DFT results

Calculations on TaCo5 [P-62m] with PBEsol yield a mean atomic volume of 11.2 Å³/atom. With MS-PBEl, we obtain for RhAg2Cu3 [P3m1] an average DOS within approximately ±0.2 eV of the Fermi level of 0.634 states/eV per atom. Calculations on CsBe4As3 [P4/mmm] with HSE06 yield a mean atomic volume of 18.7 Å³/atom. Calculations on InSnO3 [P-31m] (biaxial ε∥ = -0.8%, (0001) plane) with HSE12 yield a computed direct band gap of 2.936 eV and an optical transition energy (median) of 8.367 eV. With r2SCAN, we obtain for a two-dimensional crystal of Bi2O2ClBr (in-plane strain: -2%, biaxial) (remark: without LO-TO splitting) a highest optical phonon frequency at Γ of 556 cm^-1. With HSE06+D3(BJ), we obtain for Al2GaPAs2 [Imm2] a computed direct band gap of 2.433 eV. With PBEsol, we obtain for Cs2Cu2CrTe4 [C2/m] a net magnetic moment μ of 0.31 Bohr magnetons per atom. When unstrained ZnSnAs2 (I-42d) is measured, the band gap is 0.67 eV. With r2SCAN, we obtain for chalcopyrite ZnSnAs2 (under uniaxial strain of +0.8% in the [110] direction) a computed direct band gap of 0.284 eV. With r2SCAN, we obtain for Gd2B3C2 [Cmmm] (+1.5% uniaxial strain along [001], other dimensions held) a net magnetic moment μ of 2.07 Bohr magnetons per atom. Calculations on W4SeTe7 [P3m1] with LDA yield a directionally averaged hole effective mass (harmonic mean) of 1.368 m0. With HSE06+D3(BJ), we obtain for W2MoS2Se2Te2 [P3m1] (biaxial ε∥ = -1.5%, (0001) plane) an onset energy of strong light absorption (abs. coeff. 10/μm) of 1.547 eV, a power reflection coefficient at 589 nm of 38.29 %, a refractive index n (λ = 589 nm) of 4.113, an extinction coefficient k at 589 nm of 0.719, a refractive index n (λ = 193 nm) of 2.022 and an extinction coefficient k at 193 nm of 2.329. Calculations on Cu5Au5Sn2 [P2] (under 5 GPa) with HSE06 yield a computed Eg of 0.00 eV. With rev-vdW-DF2, we obtain for Pt4S [P-421c] an average DOS within approximately ±0.4 eV of the Fermi level of 0.641 states/eV per atom. Calculations on TiCu2Al [Fm-3m] with PBEsol yield an average DOS within approximately ±0.2 eV of the Fermi level of 0.419 states/eV per atom and a ⟨vF⟩ of 5.010 10⁵ m/s. Calculations on PdMn2B [Cmcm] with PBEsol+DMFT (remark: not the ground state) yield a maximum PM-phase persistent d-shell moment of 1.401 μ_B, a maximum short-time (τ = 0) d-shell moment of 2.410 μ_B and a quasiparticle mass enhancement of 3.070. Calculations on NbPdAg [I4mm] with MACE-MPA-0 (machine-learned potential) yield a mean atomic volume of 17.1 Å³/atom. With PBEsol, we obtain for InGaAl5As7 [R3m] a computed Eg of 0.67 eV. With PBEsol+SOC, we obtain for U2NiZnSn2 [P-6m2] (+3% biaxial strain in the (0001) plane) a computed Eg of 0.00 eV. When unstrained TiRuSi (Ima2) is measured, the volume is 14.16 Å³/atom (diffraction). Calculations on TiRuSi [Pnma] (biaxial ε∥ = -4.5%, (001) plane) with HSE06 yield a mean atomic volume of 13.7 Å³/atom. With r2SCAN, we obtain for CoPt2Pd [P4/mmm] an average DOS within approximately ±0.2 eV of the Fermi level of 0.881 states/eV per atom, a ⟨vF⟩ of 4.528 10⁵ m/s, a spin polarisation of the electronic states near the Fermi level of -48.67 % and a maximum atom-resolved spin moment of 2.253 μ_B. With MACE-MPA-0 (machine-learned potential), we obtain for Hf7Ru [I4/mmm] (remark: doubtful: it relaxed to a cell whose proportions differ from the given one's by over 8%) a compression modulus of 120 GPa. Calculations on PdAgBr6 [C2/m] (biaxial ε∥ = +1.5%, (001) plane) with rev-vdW-DF2 yield an average DOS within approximately ±0.2 eV of the Fermi level of 0.357 states/eV per atom. Calculations on CoAl5 [P4/mmm] with HSE06 yield a computed Eg of 0.00 eV. When Si0.5Ge0.5 (alloy, amorphous) is measured, the optical gap is 1.43 eV (film, hydrogenated a-Si,Ge:H, about 50 at.% Ge, magnetron sputtered, Tauc plot). With HSE06, we obtain for SiGe [P4_322] a computed Eg of 0.97 eV. Calculations on LiZrCoSi [F-43m] with r2SCAN yield a mean atomic volume of 13.2 Å³/atom. Calculations on FeIn2S4 [I-4] (biaxial ε∥ = -0.5%, (110) plane) with PBEsol yield a net magnetic moment μ of 0.57 Bohr magnetons per atom. With PET-OMat-S (machine-learned potential), we obtain for SrMnNiGe2 [F222] (ordered I-4m2 structure) a mean atomic volume of 18.6 Å³/atom. With LDA, we obtain for C10H4O2Se4 [P-1] a directionally averaged hole effective mass (harmonic mean) of 2.912 m0. With r2SCAN, we obtain for Sc2S2Se [Immm] a mean atomic volume of 22.9 Å³/atom. With HSE06, we obtain for LuSiNO2 [Imma] (on the lattice of LuTiNO2) an onset energy of strong light absorption (abs. coeff. 10/μm) of 4.480 eV, a power reflection coefficient at 589 nm of 15.62 %, a refractive index n (λ = 589 nm) of 2.307, an extinction coefficient k at 589 nm of 0.000, a refractive index n (λ = 193 nm) of 2.847 and an extinction coefficient k at 193 nm of 0.964. With PBEsol, we obtain for Mg2ZnCoF8 [P-1] ([100], [001] shear strain component = +2.25%) a maximum atom-resolved spin moment of 2.544 μ_B, a strain energy of 1.333 meV/atom and a τ_shear of 1.682 GPa. With HSE06, we obtain for KAgC2 [P42/mmc] a computed Eg of 3.12 eV.